First-principles data

1. Ba$_2$CuAlS$_4$ (Fddd): HSE06 calculated band gap 3.23 eV
2. CoNiBe2 (Fm-3m), element: Be, temperature: 1200, vacancies: 2: PET-MAD, by classical dynamics (remark: an upper limit) log₁₀ D*(Be) (value or upper bound, 1200 K, 2% Be vacancies, uMLIP MD) -8.11 cm²/s
3. RbSrCd$_4$ (Pmma): r2SCAN formation energy from the elements -0.19 eV atom⁻¹
4. FeB$_3$ (C2/m), double counting: fixed, kelvin: 600: PBEsol+DMFT at 600 K with a fixed double counting magnetic-ion character at the poorer band edge in DMFT, set to 0 if gapless or if a wide band determines the gap 0.0 %
5. Mg2NbN3 (C2/m): the RPA on formation and cohesion (on PBEsol's orbitals) ΔE$_f$^RPA -1.09 eV atom⁻¹
6. Co$_5$H$_3$ (C2/m): r2SCAN formation energy from the elements 0.11 eV atom⁻¹
7. Rb2CuFeCl6 (Fm-3m): r2SCAN+rVV10 formation energy from the elements -1.58 eV atom⁻¹
8. Ba2BeO3 (Cmc21): r2SCAN average volume per atom 18.9 Å3/atom
9. CuNi$_3$MnO$_5$ (Cm): r2SCAN+U average volume per atom 9.7 Å3/atom
10. CeReC$_2$ (Pnma): r2SCAN average volume per atom 13.1 Å3/atom
11. Li$_2$ScTl (Fm$\bar{3}$m): r2SCAN crystal density 6.14 g/cm^3, energy relative to competing phases 30 meV/atom, atomisation energy per atom 2.57 eV atom⁻¹, N(E$_F$) 0.22 per eV per atom
12. SrMn$_2$GaGe (I4mm): r2SCAN maximum on-site magnetic moment 3.90 μB, net magnetization 0.00 T, absolute value of the spin polarization at E$_F$ 0.0 %, magnetic energy difference ΔE = E$_{other}$ − E$_{FM}$ (lowest-energy other order) -148 meV per magnetic atom
13. CoCrO$_4$ (Cmmm): r2SCAN+U crystal density 5.39 g/cm^3, energy relative to competing phases 105 meV/atom, N(E$_F$) 0.19 per eV per atom [experimental value: CoCrO4 (phase not stated): density 4 g/cm³ (298 K)]
14. Cs$_2$Ba$_2$PtPo$_2$ (R$\bar{3}$m): r2SCAN calculated band gap 1.59 eV
15. Rb$_2$NbCl$_6$ (I4/mmm): r2SCAN+rVV10 net magnetic moment μ 0.00 μ_B/atom
16. Ge$_2$Si$_7$Cl (R$\bar{3}$m): r2SCAN+rVV10 formation energy from the elements -0.16 eV atom⁻¹
17. KTl5S3 (R3): r2SCAN+rVV10 net magnetic moment μ 0.00 μ_B/atom
18. TlCu(SO4)(OH) (P21/m): r2SCAN+rVV10 net magnetic moment μ 0.00 μ_B/atom
19. MoMn (Pm-3m): PBE rigidity modulus 68 GPa, E-modulus 185 GPa
20. K$_2$CoO$_3$ (Cmcm): r2SCAN calculated direct band gap 1.30 eV
21. LiGaH$_4$ (I4$_1$/amd): PBEsol formation energy from the elements -0.10 eV atom⁻¹
22. Rb2MgSe2 (Ibam): r2SCAN+rVV10 net magnetic moment μ 0.00 μ_B/atom
23. Au$_4$P$_2$S$_6$ (P1): optB86b-vdW net magnetic moment μ 0.00 μ_B/atom
24. Ta3W2B4C3 (P-6m2): r2SCAN net magnetic moment μ 0.00 μ_B/atom
25. ScVC2 (P-6m2): r2SCAN formation energy from the elements -0.63 eV atom⁻¹
26. Be (Pnma): r2SCAN crystal density 1.87 g/cm^3, energy relative to competing phases 56 meV/atom, atomisation energy per atom 3.74 eV atom⁻¹, N(E$_F$) 0.08 per eV per atom [experimental value: Be (P63/mmc): density 1850 kg/m³, or 1.85 g/cm³ (at STP); Be (hcp, P63/mmc): cohesive energy 3.32 eV per atom (0 K)]
27. LaAu2Al (Cmcm): PBE bulk modulus K 86 GPa
28. GeP2 (Cmc21): r2SCAN formation energy from the elements -0.01 eV atom⁻¹
29. Cs$_4$Na$_2$Se$_3$ (Cmcm): PBE average volume per atom 43.9 Å3/atom
30. Sc$_2$PtSn$_2$ (Immm): r2SCAN formation energy from the elements -0.66 eV atom⁻¹
31. NaCaMn$_2$O$_4$ (C2/m): r2SCAN calculated band gap 0.00 eV
32. EuMg$_2$Bi$_2$ (P$\bar{3}$m1): HSE06 calculated direct band gap 1.03 eV [experimental value: band gap 0.3 eV (powder, thermal gap from Arrhenius fit of intrinsic resistivity)]